First-principles data

SrSeO4 (space group P21/c), on the r2SCAN structure / evGW0 / calculated bandgap energy: 7.82 eV
γ-InSe (space group R3m, no. 160) / revPBE+D3 / calculated bandgap energy: 0.38 eV [lab value: band gap = 1.22 eV (modulated reflectance at room temperature)]
ZnCr2O4 (space group Fd-3m) / revPBE / cell volume per atom: 10.8 A^3/atom [lab value: volume = 10.32 Å³/atom (298 K, diffraction)]
Tl2TeBr6 (space group P4/mnc, no. 128) / r²SCANh / lattice parameter a: 7.416 Å / lattice parameter c: 11.096 Å [lab value: a = 7.468 Å (X-ray powder diffraction)]
Rb5Li6B11O22 (space group C2, no. 5) / r²SCAN+D4 / lattice parameter a: 11.576 Å / unit-cell parameter b: 7.099 Å / lattice parameter c: 13.671 Å / β: 106.64 deg
Bi2WO6 (space group Pca21) / rev-vdW-DF2 / cell volume per atom: 13.8 A^3/atom [lab value: volume = 13.55 Å³/atom (diffraction)]
wolframite-type NiWO4 / r²SCAN+U (remark: with HSE06's ε∞) / frequency of the highest optical mode at Γ with LO–TO splitting: 902 cm-1
Cu2CoSnS4 (space group I-42m) / r²SCAN+D3 (remark: in its own antiferromagnetic order) / net magnetization: 0.00 μB per atom
Bi3(TeO6)(BO3) (space group P6_3, no. 173) / HSE06+D3 / cell volume per atom: 13.6 A^3/atom [lab value: volume = 13.97 Å³/atom (293 K, diffraction)]
reedmergnerite (NaSi3BO8) / HSEsol / cell volume per atom: 11.2 A^3/atom [lab value: volume = 11.33 Å³/atom (diffraction)]
diamond cubic Si (space group Fd-3m, no. 227) / LDA / frequency of the highest optical mode at Γ with LO–TO splitting: 514 cm-1 [lab value: zone-centre LO phonon = 508 cm⁻¹ (diamond, 290 K)]
MnP-type PdGe / rev-vdW-DF2 / formation enthalpy: -0.45 eV atom⁻¹
B2 HoRh / rev-vdW-DF2 / lattice parameter a: 3.380 Å [lab value: a = 3.377 Å (CsCl type, 298 K)]
fluorite CaF2 / HSE06+D3 (remark: of the electrons alone, at long wavelengths) / index of refraction (n): 1.46 / birefringence: 0.000 [lab value: refractive index = 1.43 (typical value); CaF2 (Fm-3m): size of the birefringence = 0.0025 (evaporated film, from columnar microstructure, optic axis normal to film)]
rock-salt PbSe (space group Fm-3m, no. 225) / r²SCAN / cohesion energy: 3.35 eV atom⁻¹ [lab value: cohesive energy = 523 kJ/mol (heats of formation)]
Ti5Si3 (space group P63/mcm) / rVV10 / stiffness matrix element C33: 269 GPa / stiffness matrix element C44: 90.7 GPa / stiffness matrix element C66: 83.7 GPa [lab value: C33 = 268 GPa (hexagonal Ti5Si3, 298 K), C44 = 93 GPa (hexagonal Ti5Si3, 298 K), C66 = 89.3 GPa (single crystal, rectangular parallelepiped resonance)]